Computed values

compound & space group & case & functional & remark & result & lab value \\
\hline
Cu$_9$SrSi$_2$ & I4$_1$/amd, no. 141 & (210)-oriented surface & DFT-r2SCAN & on (210), next to Cu and Sr & dissociative chemisorption energy of H$_2$ with fragments on neighbouring sites at the r²SCAN level -0.86 eV & - \\
FeCuAg$_2$O$_4$ & P2/m, no. 10 & - & r²SCAN+U & - & largest local moment 3.99 μB; J$_s$ 0.00 T; lowest energy among non-FM spin configurations, referenced to FM -13 meV per magnetic atom & - \\
AuCu3-type In$_3$Y & Pm$\bar{3}$m, no. 221 & - & r²SCAN+rVV10 & - & elastic shear modulus 30 GPa; E 78 GPa & - \\
InP & - & - & G0W0 with spin-orbit coupling & - & calculated E$_g$ 1.60 eV & band gap 1.35 eV (300 K) \\
Zn$_4$MgTe$_5$ & P3m1, no. 156 & interstitial O (O$_\text{i}$) & r²SCAN+rVV10 & - & binding energy of a single interstitial O atom 1.39 eV; partial atomic volume of a single added O atom 1.3 Å^3; net cell magnetic moment change ΔM for one added O atom 0.00 μB & - \\
wolframite-type ScTaO4 & P2/c & (010) surface & r²SCAN+rVV10 & - & electron affinity (semilocal DFT) 2.75 eV; semilocal IP 7.44 eV & - \\
In$_7$BiAg$_{16}$B$_8$S$_{32}$ & I$\bar{4}$, no. 82 & - & DFT-HSE06 & - & magnetization M 0.00 μB/atom & - \\
InZnAgSe$_3$ & Cm, no. 8 & interstitial H (H$_\text{i}$) & the study of a defect (r²SCAN+rVV10, against HSE06's band edges) & - & E$_{form}$ (mid-gap Fermi level, growth conditions favoring the defect) 1.30 eV & - \\
AgKS & Pnma, no. 62 & - & DFT-r2SCAN & - & bulk modulus B$_0$ 16 GPa & - \\
ScIrSb & F-43m & - & DFT-r2SCAN & - & magnetization M 0.00 μB/atom & - \\
Zr$_{16}$HfPb$_{15}$O$_{48}$ & Cm, no. 8 & - & DFT-r2SCAN & - & V/N 14.4 Å³/atom & - \\
CsVWO6 & Imma & - & DFT-HSE06 & - & calculated E$_g$ 2.86 eV & - \\
SnSc$_2$Se$_4$ & Fd$\bar{3}$m, no. 227 & - & r²SCAN+rVV10 & - & ΔH$_f$ -1.45 eV/atom & - \\
Ba6ZrO8 & Fm-3m & - & r²SCAN+rVV10 & - & magnetization M 0.00 μB/atom & - \\
Sc4NiIr3 & I4/mmm & - & DFT-r2SCAN & the magnetic order is undecided & magnetization M 0.00 μB/atom & - \\
Cu2MgSiSe2S2 & Pmn21 & - & DFT-HSE06 & - & magnetization M 0.00 μB/atom & - \\
SrSn2O3 & Pnma & (011) surface & DFT-r2SCAN & - & surface energy 0.39 J m⁻² & - \\
GaHg$_2$AgS$_4$ & I$\bar{4}$2m, no. 121 & - & DFT-r2SCAN & - & density 6.19 g cm⁻³; signed distance to the hull of all other phases (positive above) 19 meV atom⁻¹; crystal binding energy relative to isolated atoms 2.71 eV/atom & - \\
Mn5Co6Al & Cmmm & (100) surface & DFT-r2SCAN & - & E$_{vac}$ − E$_F$ 4.45 eV & - \\
Si$_2$Te & Cmcm, no. 63 & - & r²SCAN+D4 & - & ΔH$_f$ 0.00 eV/atom & - \\
HgHf$_2$ & I4/mmm, no. 139 & - & r²SCAN+rVV10 & - & V/N 21.2 Å³/atom & - \\
In$_2$Y$_4$O & P2$_1$/m, no. 11 & (001)-oriented surface & DFT-r2SCAN & - & surface energy 1.02 J m⁻² & - \\
Bi$_3$Ca$_2$Ba$_2$ & C2/m, no. 12 & - & r²SCAN+rVV10 & - & V/N 40.2 Å³/atom & - \\
Sn$_4$Ag$_4$Ce$_3$ & Immm, no. 71 & (110)-oriented surface & DFT-r2SCAN & - & E$_{vac}$ − E$_F$ 3.01 eV & - \\
CrNa$_4$O$_4$ & P$\bar{1}$, no. 2 & - & DFT-r2SCAN & the magnetic order is undecided & magnetization M 0.00 μB/atom & - \\
FeZr$_3$Si$_3$ & C2/m, no. 12 & - & DFT-r2SCAN & - & magnetization M 0.00 μB/atom & - \\
Nb$_8$TlLi$_3$O$_{22}$ & P1, no. 1 & (1$\bar{2}$2)-oriented surface & DFT-r2SCAN & - & surface energy 0.83 J m⁻² & - \\
Cu$_2$B$_2$SeS$_3$ & C2, no. 5 & - & HSE06 with spin-orbit coupling where it matters, averaged at 300 K, over all directions & - & direction-averaged hole mass from HSE06 0.61 m0 & - \\
MoTa & Cmmm, no. 65 & (001)-oriented surface & DFT-r2SCAN & - & surface energy 2.93 J m⁻² & - \\
HfGeTe$_3$ & Pnma, no. 62 & - & r²SCAN+rVV10 & - & elastic shear modulus 14 GPa; E 35 GPa & - \\
YGeTe$_3$ & P2$_1$/m, no. 11 & - & r²SCAN+rVV10 & - & magnetization M 0.00 μB/atom & - \\
Heusler Co2FeGe & Fm-3m & - & DFT-r2SCAN & - & largest local moment 3.12 μB; J$_s$ 1.51 T; absolute spin polarisation at the Fermi level 100 %; lowest energy among non-FM spin configurations, referenced to FM 179 meV per magnetic atom & saturation moment per atom 1.385 μB (full-Heusler) \\